DFT results

[HSE06@PBE] Cs2TeI6 (space group Fm-3m), +0.8% biaxial strain in the (001) plane: calculated band gap = 1.75 eV [observed: unstrained Cs2TeI6 (Fm-3m): optical gap 1.59 eV (approximate, UV-visible diffuse reflectance)]
[r2SCAN meta-GGA] HfZrSiN3 (space group No. 107): calculated band gap = 0.00 eV
[GW (G0W0 from PBE)] rock salt magnesium selenide: calculated band gap = 2.90 eV [observed: MgSe (zinc blende, F-43m): band gap 4.05 eV (300 K)]
[r²SCAN+SOC] VMoN2 (space group No. 187): calculated band gap = 0.00 eV
[PW91] K2Se (space group Fm-3m), on the lattice of K2Te: calculated band gap = 1.82 eV
[HSE06@PBE] stolzite (PWO): calculated band gap = 4.36 eV [observed: band gap 4.7 eV (thermoluminescence and photocurrent)]
[r2SCAN meta-GGA] Ba2NCl (space group R-3m): calculated band gap = 1.26 eV
[PW91] NaCl-type strontium sulphide: calculated band gap = 2.43 eV [observed: band gap 4.32 eV (an indirect gap, at an unstated temperature)]
[r2SCAN meta-GGA] CaZn2Sb2 (space group No. 164), (0001) in-plane biaxial strain of -2%: calculated band gap = 0.35 eV [observed: unstrained CaZn2Sb2 (P-3m1): band gap 0.26 eV (polycrystal, thermal gap from the Seebeck maximum)]
[PBE0@PBE] BeZnS2 (space group P3m1), +1% uniaxial strain along [0001]: calculated band gap = 4.90 eV
[HSE06 hybrid DFT] Sc2AlN3 (space group No. 71): calculated band gap = 1.57 eV
[rSCAN] Zn2SSe (space group No. 156), -1.5% biaxial strain parallel to (0001), zero out-of-plane strain: calculated band gap = 2.21 eV
[AM05] Sn4SbAs3 (space group Pm-3m): calculated band gap = 0.00 eV
[optB88-vdW] CsCl-type VRu: calculated band gap = 0.00 eV [observed: band gap 0 eV (CsCl type, a metal, no gap)]
[GW (G0W0 from PBE)] rock-salt MgS (space group Fm-3m), +2% biaxial strain in the (001) plane, other dimensions held: calculated band gap = 4.07 eV
[HSE06 hybrid DFT] In2BPAs2 (space group No. 119): calculated band gap = 0.69 eV
[r²SCAN0] PTO (space group No. 99), +3% biaxial strain parallel to (001), zero out-of-plane strain: calculated band gap = 4.05 eV
[GW (G0W0 from PBE)] cubic boron nitride, (001) in-plane biaxial strain of -1%: calculated band gap = 5.94 eV [observed: unstrained BN (zinc blende, F-43m): band gap 6.1 eV (indirect)]
[HSE06 hybrid DFT] HfSiC2 (space group R3m), +1.2% biaxial strain in the (0001) plane: calculated band gap = 2.10 eV
[WC] AlAg (space group No. 129): calculated band gap = 0.00 eV
[PBE0@PBE] TlYS2 (space group R-3m), on the lattice of TlBiS2: calculated band gap = 2.88 eV
[mBJ] BaAgAs (space group P63/mmc): calculated band gap = 0.55 eV
[BLYP] KYO2 (space group No. 166): calculated band gap = 4.05 eV
[revPBE] Au2Pb (space group No. 227): calculated band gap = 0.00 eV [observed: band gap 0 eV (a metal, no gap)]